First-principles data

KMgH3 (Pm-3m), +1.5% biaxial strain in the (001) plane; SevenNet-l3i5 (machine-learned potential); lowest ω_opt(Γ) (< 0 if imaginary) 160.6 cm^-1
Ga6N5P (P3m1); r2SCAN; cell volume per atom 12.6 A^3/atom
KAgBr2 (P-3m1), +0.75% biaxial strain in the (0001) plane; CHGNet 0.3.0 (machine-learned potential); total energy per atom referenced to zero strain 0.235 meV atom⁻¹; mean in-plane stress (negative in compression) 0.164 GPa
In2SbAsSe3Te3, sheet, on the lattice of Ga2SbAsSe3Te3; LDA (remark: doubtful); VBM depth below vacuum 5.29 eV
tetragonal SrTiO3 (strontium titanium oxide) (P4mm); GLLB-SC; computed band gap 4.02 eV [experiment: SrTiO3 (Pm-3m): band gap = 3.2 eV (powder, photoelectrochemical photocurrent spectrum)]
Co3Pt3Ni2 (Pmm2); PET-OMat-S (machine-learned potential); heat of formation -0.08 eV/atom
Ti2Sn (P63/mmc), +1% biaxial strain in the (0001) plane; TPSS (remark: doubtful); DOS within ~0.2 eV of E_F 0.585 states/eV per atom
trigonal ZrSiC2 (P3m1); r2SCAN (remark: without LO-TO splitting); maximum zone-center phonon frequency (no LO-TO splitting) 860 cm^-1
beta-MnSe; PBEsol (remark: not the ground state); DOS within ~0.2 eV of E_F 0.461 states/eV per atom; average v_F 2.148 10⁵ m/s; spin polarisation of the electronic states near the Fermi level -39.01 %; highest spin moment of any atom 4.295 Bohr magnetons
cubic Mg3P2 (magnesium phosphide) (Pn-3m), under biaxial strain of -1.5% in the (111) plane; PBE; lowest ω_opt(Γ) (< 0 if imaginary) -40.81 cm^-1
monoclinic ScInN2 (scandium indium nitride) (C2/m); r2SCAN; cell volume per atom 12.1 A^3/atom
γ-AlTi; r2SCAN; transverse sound velocity v_t of the polycrystalline aggregate 4.481 km/s; Debye temperature Θ_D from the average sound velocity 586.1 K
tetragonal intermetallic TiWRuAl2 (I4mm), uniaxial strain ∥ [100]: +2%; r2SCAN (remark: doubtful); total energy per atom referenced to zero strain 1.607 meV atom⁻¹
orthorhombic S (Pbam); PBE; DOS within ~0.2 eV of E_F 0.453 states/eV per atom; average v_F 8.358 10⁵ m/s
monoclinic Pt2Pd2GeSi3 (Pm); PBE; cell volume per atom 15.6 A^3/atom
Sn2S3Se, freestanding sheet; PBEsol; heat of formation -0.40 eV/atom
tetragonal Cs2K4Co2O5 (cesium potassium cobalt oxide) (P4_2/mnm); PBE+U; highest spin moment of any atom 2.510 Bohr magnetons
orthorhombic intermetallic SrLa (Cmmm), using the SrEu cell parameters; PBE (remark: doubtful); DOS within ~0.4 eV of E_F 1.809 states/eV per atom
rhombohedral Ge3Si11 (R3m), uniaxial strain ∥ [0001]: -1%; PBEsol; cell volume per atom 20.4 A^3/atom
tetragonal Pb2ZrTiO6 (lead zirconium titanium oxide) (P4mm); GW (G₀W₀@PBEsol); computed smallest direct gap 3.297 eV
B4PAsSb2 (Pm); PBE; harmonic mean of the directional hole effective masses 0.253 mₑ
Ge4SSe7 (C2), +0.5% biaxial strain in the (010) plane; PBE (remark: doubtful); harmonic mean of the directional hole effective masses 0.538 mₑ
Cu3Au-type Nb3Si; r2SCAN; heat of formation -0.28 eV/atom
tetragonal Sr2CoVO6 (strontium cobalt vanadium oxide) (P4/mmm), P = 8 GPa; PBEsol; lattice constant a 3.762 Å; c-axis length 7.401 Å; density ρ 6.043 g/cc; mean NN distance 2.001 Å; shortest V–neighbor distance in the first coordination shell 1.818 Å; d_max from V to its first coordination shell 1.881 Å
PtHfS2Te2, freestanding sheet, uniaxially strained in-plane by +1%, normal to a shortest lattice vector; PBE; DOS within ~0.2 eV of E_F 0.255 states/eV per atom
orthorhombic Pb2TiSnO6 (lead titanium tin oxide) (Amm2); PBEsol; cell volume per atom 13.1 A^3/atom
orthorhombic intermetallic CoFe2Ni (Pmm2); PBE (remark: doubtful); average v_F 2.409 10⁵ m/s
trigonal In3GaSe4 (indium gallium selenide) (P3m1), uniaxial strain ∥ [1-100]: +1%; PBE+D3(BJ); lattice constant a 3.991 Å; c-axis length 16.56 Å; density ρ 5.343 g/cc; mean NN distance 2.618 Å; shortest Ga–neighbor distance in the first coordination shell 2.540 Å; d_max from Ga to its first coordination shell 2.628 Å
orthorhombic intermetallic MnFePtNi (Cmmm), P = 1.5 GPa; PBE; DOS within ~0.2 eV of E_F 0.808 states/eV per atom; spin polarisation of the electronic states near the Fermi level 20.17 %; highest spin moment of any atom 2.685 Bohr magnetons
trigonal NbSi4C5 (P3m1); PBE (remark: without LO-TO splitting); maximum zone-center phonon frequency (no LO-TO splitting) 846 cm^-1
hexagonal TaFeP2I2 (P-6m2), under biaxial strain of +0.8% in the (0001) plane; vdW-DF-cx; DOS within ~0.2 eV of E_F 0.647 states/eV per atom; spin polarisation of the electronic states near the Fermi level -35.58 %; highest spin moment of any atom 1.283 Bohr magnetons
cubic K8SeS3 (Pm-3m); PBEsol (remark: doubtful: it includes the strain energy of another functional's geometry); heat of formation -1.08 eV/atom